Simulation summary

Crystal, Symmetry, System, Method, Remark, Result, measured
Sr3Al2Hf3O12, R3, "neutral O vacancy (site 3 of 4), 40-atom cell", MS-PBEl, -, calculated largest energy gap near the Fermi level 2.675 eV; calculated gap between the highest occupied and lowest unoccupied levels 1.781 eV, -
NaCl-type GaN, -, "point defect Pt_Ga, 1-in-27 replacement", PBEsol, -, calculated largest energy gap near the Fermi level 0.507 eV; calculated gap between the highest occupied and lowest unoccupied levels 0.000 eV, "undoped GaN (hexagonal, P63mc): band gap 3.4 eV"
BiGaO3, Pcca, "As substituting for Ga, 25% As", PBEsol0, -, calculated largest energy gap near the Fermi level 4.400 eV; calculated gap between the highest occupied and lowest unoccupied levels 4.400 eV, -
epsilon-InSe, #187, "point defect Cu_Se (site 1 of 2), 1-in-16 replacement", HSE06, doubtful, calculated largest energy gap near the Fermi level 0.680 eV; total magnetic moment per cell 0.500 Bohr magnetons; largest on-site spin moment 0.039 Bohr magnetons, "undoped InSe (P-6m2): band gap 1.31 eV (4 K, near-band-edge photoluminescence peak)"
Cd2HgSe2Te, Cm, "neutral Hg-on-Cd antisite (next to 2 Se and 2 Te), 36-atom cell", HSE06, -, calculated largest energy gap near the Fermi level 0.679 eV; calculated gap between the highest occupied and lowest unoccupied levels 0.679 eV, -
Cu2SiS3, #36, "point defect Zn_Cu, 1-in-12 replacement", r2SCAN+D3(BJ)-ATM, -, calculated largest energy gap near the Fermi level 0.628 eV; calculated gap between the highest occupied and lowest unoccupied levels 0.525 eV, undoped Cu2SiS3 (phase not stated): band gap 2.56 eV
CaC2-III, C2/m, "Si substituting for C (4-fold site), 1 in 48", revPBE0, -, calculated largest energy gap near the Fermi level 2.981 eV; calculated gap between the highest occupied and lowest unoccupied levels 2.981 eV, -
Ga4NP2As, #115, -, DD-r2SCANH, -, calculated largest energy gap near the Fermi level 1.142 eV; calculated gap between the highest occupied and lowest unoccupied levels 1.142 eV, -
stannite-type SnCdCu2S4, -, -, PBE0, doubtful, calculated largest energy gap near the Fermi level 1.697 eV, band gap 1.4 eV (tetragonal)
Cd3Mg2S4Se, #44, -, OFR2, -, calculated largest energy gap near the Fermi level 1.739 eV; calculated gap between the highest occupied and lowest unoccupied levels 1.739 eV, -
GeHfO3, #160, "point defect Ta_Hf, 1-in-9 replacement", r2SCAN, -, calculated largest energy gap near the Fermi level 3.325 eV; calculated gap between the highest occupied and lowest unoccupied levels 0.663 eV, -
cuprite (Cu2O), -, -, DD-RSH-CAM, -, calculated largest energy gap near the Fermi level 2.323 eV; calculated gap between the highest occupied and lowest unoccupied levels 2.323 eV, band gap 2.1 eV (direct)
CrScNa2Se4, #10, "point defect V_Na× (site 2 of 2), supercell size: 32 atoms", r2SCAN+rVV10, "doubtful: the moment doesn't fit the electron count, so bands are partly filled on this k-mesh", calculated largest energy gap near the Fermi level 0.836 eV; calculated gap between the highest occupied and lowest unoccupied levels 0.000 eV, -
Ca4LiB3N6, #229, -, DD-RSH-CAM, -, calculated largest energy gap near the Fermi level 4.054 eV; calculated gap between the highest occupied and lowest unoccupied levels 4.054 eV, -
CdK4Cl6, #167, -, r2SCAN+D3(BJ), -, calculated largest energy gap near the Fermi level 4.829 eV; calculated gap between the highest occupied and lowest unoccupied levels 4.829 eV, -
Zn3Mg3S4Se2, #8, "point defect V_Zn× (site 2 of 3), supercell size: 36 atoms", r2SCAN+rVV10, -, calculated largest energy gap near the Fermi level 1.343 eV; calculated gap between the highest occupied and lowest unoccupied levels 1.343 eV, -
Ga2AsSb, #31, -, r2SCANh+SOC, -, calculated largest energy gap near the Fermi level 0.721 eV; calculated gap between the highest occupied and lowest unoccupied levels 0.721 eV, "GaAs0.5Sb0.5 (alloy, F-43m): band gap 0.81 eV"
gittinsite (ZrCaSi2O7), -, "point defect Al_Si, 1-in-6 replacement", HSE06, -, calculated largest energy gap near the Fermi level 4.739 eV; calculated gap between the highest occupied and lowest unoccupied levels 1.772 eV; total magnetic moment per cell 1 Bohr magnetons; largest on-site spin moment 0.670 Bohr magnetons, -
CuCNS, P63mc, "Ga substituting for Cu, 1 in 8", HSE06, -, calculated largest energy gap near the Fermi level 3.033 eV; calculated gap between the highest occupied and lowest unoccupied levels 3.033 eV, undoped CuCNS (P63mc): band gap 3.6 eV
Al5Ga2P4As3, #160, "point defect Al_As× (site 1 of 3), supercell size: 42 atoms", HSE06, -, calculated largest energy gap near the Fermi level 0.407 eV; calculated gap between the highest occupied and lowest unoccupied levels 0.000 eV, -
Sn2Pb4Se3Te3, #1, "point defect V_Se× (site 1 of 3), supercell size: 24 atoms", HSE06, -, calculated largest energy gap near the Fermi level 0.247 eV; calculated gap between the highest occupied and lowest unoccupied levels 0.247 eV, -
Sn3CdPb3Te7, #1, "point defect Te_Pb× (site 2 of 3), supercell size: 28 atoms", HSE06, -, calculated largest energy gap near the Fermi level 0.510 eV; calculated gap between the highest occupied and lowest unoccupied levels 0.510 eV, -
InAl5P6, C222, "S substituting for P (next to 3 Al and 1 In), 1 in 12", PBEsol, -, calculated largest energy gap near the Fermi level 1.393 eV; calculated gap between the highest occupied and lowest unoccupied levels 0.000 eV, -
sanmartinite (WZnO4), -, "point defect Fe_Zn, 1-in-4 replacement", PBEsol0, -, calculated largest energy gap near the Fermi level 2.897 eV; calculated gap between the highest occupied and lowest unoccupied levels 2.897 eV; total magnetic moment per cell 4 Bohr magnetons; largest on-site spin moment 3.596 Bohr magnetons, -